Computed values

With HSE, we obtain for Au3Ag2In4 (11-20) [P3m1] (6.7 Å film) a calculated band gap of 0.00 eV.

Calculations on Mo3WSeS7 [Cm] with HISS+SOC yield a calculated band gap of 1.45 eV.

With r²SCAN, we obtain for Fe2Co2Ge (0001) [R-3m] (12.4 Å film) a calculated band gap of 0.00 eV.

With DD-PBE0, we obtain for boron nitride (BN) [P-6m2] a calculated band gap of 6.27 eV. Experimentally, BN (P-6m2) has an optical gap of 6.04 eV (deep-UV cryogenic micro-photoluminescence of the exciton).

With GGA-PBEsol, we obtain for Sc5Pt4Ga [P4/mmm] a calculated band gap of 0.00 eV.

Calculations on the (0001) surface of ScPd2In2 [P-3m1] (10.9 Å film) with WC yield a calculated band gap of 0.00 eV.

With HISS, we obtain for TiIrCoGe [I-4m2] a calculated band gap of 0.00 eV.

With HSE12, we obtain for Yb3Ag2HgGe3 [Amm2] a calculated band gap of 0.00 eV.